First-principles data

* Ac1 Lu1 S3 (Cmcm), in the AcLuSe3 lattice: OFR2 calculated VBM–CBM gap 1.30 eV
* CaSiN2 (calcium silicon nitride) (I-42d): r2SCAN bulk modulus B_0 151 GPa
* Nb3 V1 W2 (P3m1): RPA@r2SCAN mixing enthalpy with respect to P-3m1 V2W and P-3m1 Nb2W 28.35 meV atom⁻¹
* Hg1 Mg1 Te2 (I-42d): PET-OMat-S (machine-learned potential) Voigt–Reuss–Hill shear modulus 12.29 GPa, Hill Young's modulus E_H 32.98 GPa, elastic tensor component C11 43.44 GPa, elastic tensor component C12 29.94 GPa, elastic tensor component C13 29.96 GPa, elastic tensor component C33 45.94 GPa
* Au2 Sb1 Sn1 (R-3m): LDA average DOS within approximately ±0.2 eV of the Fermi level 0.419 states/eV per atom, mean Fermi velocity ⟨v_F⟩ 10.08 10⁵ m/s
* Ni3 Pt1 Si8 (Pm-3m): LDA average DOS within approximately ±0.4 eV of the Fermi level 0.279 states/eV per atom, mixing enthalpy with respect to Fm-3m NiSi2 and Fm-3m PtSi2 20.41 meV atom⁻¹
* YNbO4 (yttrium orthoniobate) (P2/c), under uniaxial strain of +2.4% in the [100] direction: HSE06 a 5.218 Å, unit cell dimension b 5.394 Å, length of lattice vector c 5.265 Å, calculated density 5.545 g/cm3, average nearest-neighbour interatomic distance 1.967 Å, shortest O–neighbor distance in the first coordination shell 1.850 Å; vs measured: unstrained YNbO4 (β-fergusonite, C2/c): density 5.57 g/cm³ (calculated from cell)
* Sb2AlAs3 (P-3m1): PBEsol enthalpy of formation -0.03 eV per atom
* O4 Sn1 Ti1 (I-4m2): PET-OMat-S (machine-learned potential) average volume per atom 13.1 A^3/atom
* Ag2 Mg1 Pd3 (P-3m1): EAM (force field) softest optical mode frequency at q = 0 (negative if unstable) 56.08 cm⁻¹
* Ag1 In1 S1 Te1 (I2_12_12_1): r2SCAN average volume per atom 28.9 A^3/atom
* Ba1 La2 O5 Zn1 (I4/mcm): r2SCAN+D3(BJ)-ATM calculated VBM–CBM gap 3.59 eV; vs measured: optical gap 4.7 eV (roughly, from a Tauc plot for an indirect gap, at an unstated temperature, by diffuse reflectance, on a powder)